Calculated properties

With DFT-r2SCAN, we obtain for Ru2NiAl2 (I4mm) (+2.4% uniaxial strain along [001]) a volume of 12.9 Å³/atom.

When unstrained Ta3Sn (Pm-3n) is measured, the volume is 18.36 Å³/atom (diffraction). With DFT-r2SCAN, we obtain for A15 Ta3Sn (+2% uniaxial strain along [111]) a volume of 18.7 Å³/atom.

Calculations on Cs3Rb2AuSbAs (R3m) with MS0 yield a volume of 41.5 Å³/atom.

With DFT-r2SCAN, we obtain for Ga2Al2NAs3 (P-4m2) (+1.5% biaxial strain in the (001) plane) a volume of 19.8 Å³/atom.

Calculations on 3R-MoSe2 (R3m) (-1% uniaxial strain along [0001]) with rev-vdW-DF2 yield a volume of 20.3 Å³/atom.

Calculations on Sn6TeSe (Pmm2) (+1.6% biaxial strain in the (010) plane) with DFT (LDA) yield a volume of 28.1 Å³/atom.

Calculations on Ta8Ni (I4/mmm) with MACE-MPA-0 (machine-learned potential) yield a volume of 17.4 Å³/atom.

Calculations on CeP5 (P21/m) with DFT-PBEsol yield a volume of 18.0 Å³/atom.